| formula | symmetry | case | functional | remark | result | observed |
|---|---|---|---|---|---|---|
| Ba2LaRuO6 | R-3 | +2% uniaxial strain along [0001] | HSE06 hybrid DFT | not the ground state | largest on-site spin moment 1.889 μ_B; elastic strain energy 1.845 meV per atom; stress along the uniaxial loading direction (positive for tension) 1.767 GPa | unstrained Ba2LaRuO6 (P-1): ordered moment 1.96 μB (powder, for Ru, neutron diffraction) |
| LaYCN2O2 | P3m1 | - | GGA-PBEsol | - | Hill shear modulus 25.55 GPa; aggregate Young's modulus Y (VRH) 71.41 GPa; elastic modulus C11 167.8 GPa; elastic modulus C12 88.04 GPa; elastic modulus C13 83.26 GPa | - |
| NaRbS | P42/mmc | - | GW (G₀W₀@HSE06) | - | calculated minimum direct energy gap 3.796 eV | - |
| Ge5Si3 | R3m | - | HSE06 hybrid DFT | - | calculated minimum direct energy gap 1.338 eV | - |
| hcp Al | P6_3/mmc | - | vdW-DF2 | - | mean atomic volume 17.6 Å³/atom | Al (Fm-3m): volume 16.60 Å³/atom (diffraction) |
| Ag2GeS3 | Cc | - | HSE06 hybrid DFT | without LO-TO splitting | ω_max(Γ) 425 cm^-1 | - |
| Cd3STe2 | Cmc21 | on the lattice of Hg3STe2 | HSE06 hybrid DFT | - | calculated minimum direct energy gap 1.651 eV | - |
| ZrTiFe2 | P4/mmm | - | r2SCAN meta-GGA | doubtful | avg. Fermi velocity vF 3.446 10⁵ m/s | - |